AM05 predicts that InGaAlP3 (P3m1) (+2% biaxial strain in the (0001) plane, other dimensions held) has a calculated direct band gap of 0.968 eV. In experiments on Cd5SeTe4 (alloy, F-43m), the band gap is 1.43 eV (photoluminescence). PBEsol gives Cd5SeTe4 (I-4, #82) a calculated direct band gap of 0.605 eV. Experimentally, unstrained GeO2 (rutile, P42/mnm) has a band gap of 4.68 eV. HSE06@PBE predicts that rutile germanium oxide (-0.8% uniaxial strain along [100]) has a calculated direct band gap of 2.986 eV. PBEsol predicts that Cd2Zn2S3Se (P3m1, #156) (+1.5% biaxial strain in the (0001) plane, other dimensions held) has a calculated direct band gap of 0.725 eV. HSE06@PBE predicts that GeSi2 (I-4m2, #119) (+2% uniaxial strain along [001]) has a calculated direct band gap of 1.337 eV. When YTaO4 (C2/c) is measured, the optical gap is 5.0 eV (single crystal, absorption edge from Tauc plots of polarized transmittance). GW (G₀W₀@PBE) gives yttrium tantalate (P-4m2, #115) a calculated direct band gap of 4.020 eV. In experiments on KCl (Fm-3m) at ambient pressure, the band gap is 8.5 eV. PW91 predicts that rock-salt potassium chloride (Fm-3m, #225) (at 2 GPa) has a calculated direct band gap of 5.441 eV. r2SCAN+rVV10 gives SiCO4 (P2, #3) (-3.6% biaxial strain in the (010) plane) a calculated direct band gap of 7.418 eV.